DFT results

When orthorhombic titanium telluride TiTe5 (Cmcm) is calculated with r2SCAN+rVV10, the volume is 31.9 Å³/atom. When Y31MoAg32 (Im-3m) is calculated with r²SCAN, the volume is 23.6 Å³/atom. When orthorhombic cesium zirconium selenide Cs2ZrSe3 (Cmcm) is calculated with r2SCAN+rVV10, the volume is 36.8 Å³/atom. We ran r²SCAN on triclinic potassium uranium oxide K4UO5 (P-1) and found that its volume is 17.9 Å³/atom. When trigonal Mg3Ca4Sr2Ba3Si6O24 (P3) is calculated with r²SCAN, the volume is 12.6 Å³/atom. Experiment gives LaAsTe (Pnma) a volume of 28.05 Å³/atom (153 K, diffraction). We ran r²SCAN on LaAsTe (Pnma) and found that its volume is 28.9 Å³/atom. When rhombohedral lithium scandium sulfide Li3Sc5S8 (R-3m) is calculated with r²SCAN, the volume is 17.6 Å³/atom. When Bi3InO6 (P-1) (no spin) is calculated with r2SCANh, the volume is 16.6 Å³/atom. We ran r2SCAN+rVV10 on Mg5Se4S (Immm) and found that its volume is 19.7 Å³/atom. When monoclinic ordered BeSnAs0.5P1.5 (C2) is calculated with r²SCAN, the volume is 20.4 Å³/atom. When cubic Pd2AgAl intermetallic (Fm-3m) is calculated with r²SCAN, the volume is 15.1 Å³/atom. When orthorhombic Co3CuGa4 intermetallic (Pmmm) is calculated with r²SCAN, the volume is 12.1 Å³/atom. Experiment gives Cu2BaSe2 (Pnma) a volume of 21.78 Å³/atom (diffraction). When orthorhombic Cu2BaSe2 is calculated with r2SCAN+rVV10, the volume is 21.3 Å³/atom. We ran r2SCAN+U+rVV10 on orthorhombic thallium iron molybdenum oxide TlFeMo2O8 (Pnma) and found that its volume is 14.8 Å³/atom. When triclinic silver tungsten oxide Ag2WO4 (P-1) is calculated with r²SCAN, the volume is 14.3 Å³/atom. We ran r2SCAN+rVV10 on tetragonal lanthanum manganese carbide LaMnC (P42/nnm) and found that its volume is 19.0 Å³/atom. We ran HSE on Zr3Al3N (Fd-3m) and found that its volume is 16.4 Å³/atom. When orthorhombic ordered CdTe0.25Se0.75 (Pmm2) is calculated with HSE06+D3, the volume is 29.1 Å³/atom. We ran r²SCAN on monoclinic lanthanum iron gallium oxide La2FeGaO6 (P21/c) and found that its volume is 12.0 Å³/atom. We ran r²SCAN on MnNbSe5 (P21/m) and found that its volume is 23.1 Å³/atom. When trigonal Mg2TiIr3 intermetallic (P-3m1) is calculated with r²SCAN, the volume is 14.6 Å³/atom. When tetragonal lead terbium telluride PbTb5Te4 (I4/m) is calculated with r2SCAN+rVV10, the volume is 29.4 Å³/atom. We ran r²SCAN on Nb7Mo (P-6m2) and found that its volume is 18.2 Å³/atom. When Ca5Al2Sb6 (Pbam) is calculated with HSE06+D3, the volume is 27.4 Å³/atom.